First-principles data

We ran DFT (r2SCAN) on Be$_{2}$B$_{2}$O$_{5}$ (Cmc2$_{1}$, #36) and found that its magnetization M is 0.00 μ_B/atom.
Measurements on ScNi2Ga (Fm-3m) find a volume of 13.67 Å³/atom (diffraction). We ran DFT (PBEsol) on ScNi2Ga (Fm-3m) (compare: mixture) and found that its V$_{PBEsol}$ is 13.22 Å³ per atom and its E$_{f}$ (PBEsol) is -0.599 eV/atom.
We ran r2SCAN+rVV10 on Tl2HgGeSe4 (I-42m) and found that its cell volume per atom is 27.0 Å³ per atom.
We ran PBE0 on Li$_{4}$Pd$_{5}$O$_{12}$ (C2/c, #15) and found that its calculated lowest direct bandgap is 3.37 eV and its mass per unit volume is 5.58 g/cm3.
When Rb$_{3}$CrO$_{4}$ (P2$_{1}$, #4) (element: Cr) is calculated with PBEsol+U+V (U and V by linear response), the largest atomic magnetic moment from PBEsol+U+V is 0.77 μ_B.
When EuRu4B4 (P42/n) is calculated with DFT (PBE), the maximum magnetic moment on an individual atom is 6.51 μ_B, the volume magnetization μ$_{0M}$ is 0.61 T, the absolute value of the spin polarization at E$_{F}$ is 11 % and the min(E$_{non}$-FM) − E$_{FM}$ is 1 meV per magnetic atom.
We ran hybrid DFT (HSE06) on Cs3SnF5 (Pm) and found that its calculated lowest direct bandgap is 4.84 eV.
In experiments on NaFeO2 (Pna21), the volume is 13.60 Å³/atom (diffraction). When NaFeO$_{2}$ (sodium ferrite) (P3$_{1}$21, #152) is calculated with DFT (PBE), the cell volume per atom is 13.6 Å³ per atom.